First-principles data

At the GGA-PBEsol level, Ni2TiZrGe2 [R3m] shows a V/N of 15.5 Å3/atom.
According to DFT-LDA, Ga2AlBP4 [Amm2] has a V/N of 17.7 Å3/atom.
According to GGA-PBEsol, 1T-platinum ditelluride (-0.8% (0001) biaxial strain) (remark: doubtful: it relaxed to a cell whose proportions differ from the given one's by over 8%) has a V/N of 24.1 Å3/atom. Measurements on unstrained PtTe2 (P-3m1) find a volume of 24.43 Å³/atom (diffraction).
At the r2SCAN meta-GGA level, BaSr7Au4 [P3m1] shows a V/N of 43.3 Å3/atom.
According to PBE0, Ag2CdGeTe4 [I-42m] has a V/N of 32.3 Å3/atom.
According to GGA-PBEsol, Ag3Li3Sb2O8 [R3] has a V/N of 13.1 Å3/atom.
According to GGA-PBEsol, NiLa2N2 [I4/mmm] has a V/N of 16.5 Å3/atom.
According to optB88-vdW, LuSbI6 [C2] (+1% (001) biaxial strain) has a V/N of 43.5 Å3/atom.
At the WC level, chalcopyrite zinc germanium arsenide shows a V/N of 23.1 Å3/atom. Experiment gives it a volume of 22.40 Å³/atom (diffraction).
At the PET-OMAD-S (machine-learned potential) level, Al2Ga3P2Sb3 [R3m] shows a V/N of 25.0 Å3/atom.
At the PET-MAD-S 1.6+D3(BJ) (machine-learned potential) level, ZnNaCl3 [Cmc2_1] shows a V/N of 24.0 Å3/atom.
At the r2SCAN meta-GGA level, Al2Ga2B3P7 [I-4m2] shows a V/N of 16.4 Å3/atom.
According to GGA-PBEsol, SnCd2SiP4 [I-4] (+2.4% (110) biaxial strain) has a V/N of 23.6 Å3/atom.
According to AM05, W2TaNbSi2 [Fmm2] has a V/N of 15.0 Å3/atom.
According to r²SCAN+D4, Cs2SrCdCl6 [Fm-3m] (-1.6% biaxial strain in the (110) plane) has a V/N of 31.6 Å3/atom.
At the r2SCAN meta-GGA level, ZrHfN [Cmmm] shows a V/N of 15.8 Å3/atom.
According to HSE06 hybrid DFT, InGaBP3 [P63mc] (-2% biaxial strain in the (0001) plane) has a V/N of 18.3 Å3/atom.
At the MACE-MPA-0 (machine-learned potential) level, BiTa2K3O9 [P-3m1] shows a V/N of 13.8 Å3/atom.
According to HSE06+D3(BJ), Ga3K3S3Te2Se [P31m] has a V/N of 26.6 Å3/atom.
According to PET-OMAD-S+D3(BJ) (machine-learned potential), GaBi3Se6 [R3m] has a V/N of 24.7 Å3/atom.
At the HSE06 hybrid DFT level, aluminium sulfide (Al2S3) [I4_1md] shows a V/N of 24.2 Å3/atom.
According to HSE06 hybrid DFT, ZrKCs2OF5 [I4mm] has a V/N of 20.6 Å3/atom.
According to r2SCAN meta-GGA, Pt3Si2 [R-3m] has a V/N of 16.2 Å3/atom.
According to PET-MAD-S 1.6 (machine-learned potential), SnIn2Te5 [P1] has a V/N of 40.1 Å3/atom.
According to WC, Na2LaScSeS3 [Pm] (+1% biaxial strain in the (010) plane) has a V/N of 23.6 Å3/atom.
At the r2SCAN meta-GGA level, PtIrW2 [P4/mmm] shows a V/N of 15.1 Å3/atom.
At the SevenNet-l3i5 (machine-learned potential) level, KCuCl2 [R-3m] (+1% biaxial strain in the (0001) plane) shows a V/N of 38.9 Å3/atom.
According to HISS, Ti3ScN4 [Pm-3m] has a V/N of 9.6 Å3/atom.
At the GGA-PBEsol level, TaNbCo6 [Fm-3m] shows a V/N of 11.6 Å3/atom.
According to rVV10, VHfI6 [C2/m] (-0.75% (0001) biaxial strain) has a V/N of 36.5 Å3/atom.
According to HSE06 hybrid DFT, Cu8Pt3Ni [P-3m1] has a V/N of 12.8 Å3/atom.
At the SevenNet-l3i5 (machine-learned potential) level, Cu2PdLa [R3m] shows a V/N of 19.3 Å3/atom.